Within PBE, orthorhombic GaAlPSb [Pmm2, #25] (lattice parameters set to GaAlAsSb values) is found to have a shear modulus (Hill average) of 34.64 GPa, a Young's modulus (Hill average) of 82.09 GPa, a Poisson's ratio (Hill average) of 0.185, a longitudinal speed of sound in a polycrystal of 4.834 km/s, a transverse speed of sound in a polycrystal of 3.005 km/s and an elastic Debye temperature of 328.7 K.
Within LDA, MgHgSe2 [P3m1] is found to have a shear modulus (Hill average) of 14.02 GPa, a Young's modulus (Hill average) of 38.67 GPa, an elastic constant C11 of 74.84 GPa, an elastic constant C12 of 47.73 GPa and an elastic constant C13 of 38.48 GPa.
When CsPbBr3 (Pm-3m) is measured, the C44 is 2.45 GPa (at 420 K, by inelastic neutron scattering, on a single crystal). When CsPbBr3 (Pnma) is measured, the Young's modulus is 15.8 GPa. Within PBE, cubic CsPbBr3 [Pm-3m] is found to have a shear modulus (Hill average) of 7.98 GPa, a Young's modulus (Hill average) of 20.95 GPa, an elastic constant C11 of 42.96 GPa, an elastic constant C12 of 6.49 GPa and an elastic constant C44 of 4.24 GPa.
Within MACE-MPA-0 (machine-learned potential), sulvanite-type Cu3NbS4 [P-43m] is found to have a shear modulus (Hill average) of 24.08 GPa, a Young's modulus (Hill average) of 60.19 GPa, an elastic constant C11 of 89.41 GPa, an elastic constant C12 of 15.41 GPa, an elastic constant C44 of 17.94 GPa and a Poisson's ratio (Hill average) of 0.250.
NaCdP [P63mc] was studied in PBEsol, where its shear modulus (Hill average) equals 16.20 GPa, its Young's modulus (Hill average) equals 41.69 GPa, its elastic constant C11 equals 98.60 GPa, its elastic constant C12 equals 42.98 GPa, its elastic constant C13 equals 5.89 GPa and its elastic constant C33 equals 37.05 GPa.
Zr5Nb2N7 [C2/m] was studied in PET-OMAD-S (machine-learned potential), where its shear modulus (Hill average) equals 127.2 GPa, its Young's modulus (Hill average) equals 326.6 GPa, its Poisson's ratio (Hill average) equals 0.284, its longitudinal speed of sound in a polycrystal equals 7.406 km/s, its transverse speed of sound in a polycrystal equals 4.068 km/s and its elastic Debye temperature equals 599.5 K.
In the lab, AgI (wurtzite, P63mc) shows a shear modulus of 4.39 GPa (298 K, Hill average of measured single-crystal constants, ultrasonic pulse). In the lab, AgI (β, P63mc) shows a Young's modulus of 12 GPa. Within PBEsol+D3(BJ), rocksalt silver monoiodide is found to have a shear modulus (Hill average) of 16.41 GPa, a Young's modulus (Hill average) of 44.85 GPa, an elastic constant C11 of 96.26 GPa, an elastic constant C12 of 35.72 GPa and an elastic constant C44 of 10.62 GPa.
trigonal ScLaAl$_2$O$_6$ [P-3m1, #164] was studied in MACE-MPA-0 (machine-learned potential), where its shear modulus (Hill average) equals 63.41 GPa, its Young's modulus (Hill average) equals 167.2 GPa, its elastic constant C11 equals 192.2 GPa, its elastic constant C12 equals 114.2 GPa, its elastic constant C13 equals 134.7 GPa and its elastic constant C33 equals 258.8 GPa.